Calculated properties

cubic Al4 Cd1 Cu1 O8 (F-43m, #216) / MACE-MPA-0 (machine-learned potential) / longitudinal acoustic velocity (polycrystalline average): 7.387 km/s / polycrystalline shear wave velocity: 3.781 km/s / Debye temperature derived from elastic moduli: 579.0 K
cubic Ru1 Si1 W1 (F-43m, #216) / MACE-MPA-0 (machine-learned potential) / longitudinal acoustic velocity (polycrystalline average): 6.003 km/s / polycrystalline shear wave velocity: 2.757 km/s / Debye temperature derived from elastic moduli: 361.8 K
cubic Sc (Fm-3m, #225) / PET-OMAD-S (machine-learned potential) / longitudinal acoustic velocity (polycrystalline average): 5.064 km/s / polycrystalline shear wave velocity: 2.754 km/s / Debye temperature derived from elastic moduli: 319.0 K; vs measured: Sc (P63/mmc): longitudinal speed of sound = 5.57 km/s, transverse speed of sound = 3.07 km/s; Sc (α, P63/mmc): Debye temperature = 345.3 K (0 K, calorimetric)
cubic Bi1 Ca6 N2 Sb1 (Fm-3m, #225) / PET-OMat-S (machine-learned potential) / longitudinal acoustic velocity (polycrystalline average): 5.281 km/s / polycrystalline shear wave velocity: 3.357 km/s / Debye temperature derived from elastic moduli: 383.8 K
cubic Cu (Fm-3m, #225) / GFN1-xTB (tight binding) / longitudinal acoustic velocity (polycrystalline average): 3.576 km/s / polycrystalline shear wave velocity: 1.552 km/s / Debye temperature derived from elastic moduli: 216.8 K; vs measured: longitudinal speed of sound = 4.6 km/s (plate (bulk) velocity), transverse speed of sound = 2270 m/s (298 K, rolled), Debye temperature = 315 K (fcc)
cubic O4 Si1 Ti1 (F-43m, #216), constrained to the ZrSiO<sub>4</sub> lattice / SevenNet-0 (machine-learned potential) / longitudinal acoustic velocity (polycrystalline average): 7.963 km/s / polycrystalline shear wave velocity: 4.404 km/s / Debye temperature derived from elastic moduli: 506.5 K
tetrataenite (FeNi) / DFT (PBEsol) / longitudinal acoustic velocity (polycrystalline average): 6.199 km/s / polycrystalline shear wave velocity: 3.384 km/s / Debye temperature derived from elastic moduli: 509.0 K; vs measured: FeNi (alloy, Fm-3m): Debye temperature = 419 K (from elastic constants, from low-temperature single-crystal elastic constants)
perovskite KMgF<sub>3</sub> / PET-MAD-S 1.6 (machine-learned potential) / longitudinal acoustic velocity (polycrystalline average): 6.917 km/s / polycrystalline shear wave velocity: 4.095 km/s / Debye temperature derived from elastic moduli: 580.8 K; vs measured: longitudinal speed of sound = 6.683 km/s (perovskite, single crystal, 298 K, Hill average of single-crystal constants, ultrasonic pulse), transverse speed of sound = 3.87 km/s (perovskite structure, polycrystal), Debye temperature = 556.5 K (cubic perovskite, 293 K, from elastic constants, from room-temperature elastic constants, Hill average, ultrasonic pulse)
L12 MgAg<sub>3</sub> / EAM (force field) / longitudinal acoustic velocity (polycrystalline average): 3.763 km/s / polycrystalline shear wave velocity: 1.629 km/s / Debye temperature derived from elastic moduli: 208.4 K
Ru3Pt (Pm-3m), on the lattice of Fe3Pt / PET-OMat-S (machine-learned potential) / longitudinal acoustic velocity (polycrystalline average): 6.954 km/s / polycrystalline shear wave velocity: 3.920 km/s / Debye temperature derived from elastic moduli: 551.3 K
cubic Mo3 Ni1 (Pm-3m, #221) / MACE-MPA-0 (machine-learned potential) / longitudinal acoustic velocity (polycrystalline average): 5.788 km/s / polycrystalline shear wave velocity: 2.444 km/s / Debye temperature derived from elastic moduli: 337.9 K
fcc Ir / PET-MAD-S 1.6 (machine-learned potential) / longitudinal acoustic velocity (polycrystalline average): 4.797 km/s / polycrystalline shear wave velocity: 2.845 km/s / Debye temperature derived from elastic moduli: 386.6 K; vs measured: longitudinal speed of sound = 5285 m/s (polycrystal, 293 K), transverse speed of sound = 3.14 km/s (cubic, 0 K), Debye temperature = 420 K (calorimetric, limit T to 0 K)